When YAlN2 in P3m1 is calculated with PET-OMat-S (machine-learned potential), the elastic modulus C44 is 33.62 GPa. We ran DFT-PBE on Ca2MgPdZn in Imm2 and found that its enthalpy of formation is -0.43 eV/atom. When a nanosheet of tungsten disulphide (-1% biaxial strain in its plane) is calculated with DFT-PBE, the lowest q = 0 optical phonon frequency ν_opt (minus sign if imaginary) is 285.0 1/cm. We ran DFT-PBE on Ti2HfO5 in Cm (+1.2% biaxial strain in the (001) plane) and found that its density of states within about 0.4 eV of the Fermi energy is 0.375 states/eV per atom. When ordered AlP0.5As0.5 in R3m is calculated with PET-OMat-S (machine-learned potential) (remark: without LO-TO splitting), the maximum zone-center phonon frequency (no LO-TO splitting) is 408 1/cm. When VMnAs in P4/nmm (+2.25% biaxial strain in the (100) plane, other dimensions held) is calculated with DFT-PBE, the density of states within about 0.2 eV of the Fermi energy is 1.006 states/eV per atom, the spin polarization around the Fermi energy is 2.96 % and the maximum local spin moment is 2.938 μ_B. We ran rigid-ion Morse (force field) on Ba2TiSnO6 in Fm-3m and found that its volume is 13.4 A^3/atom. When cubic barium titanium oxide is calculated with DFT-PBE, the volume is 13.1 A^3/atom. In experiments on it, the volume is 12.87 Å³/atom (diffraction).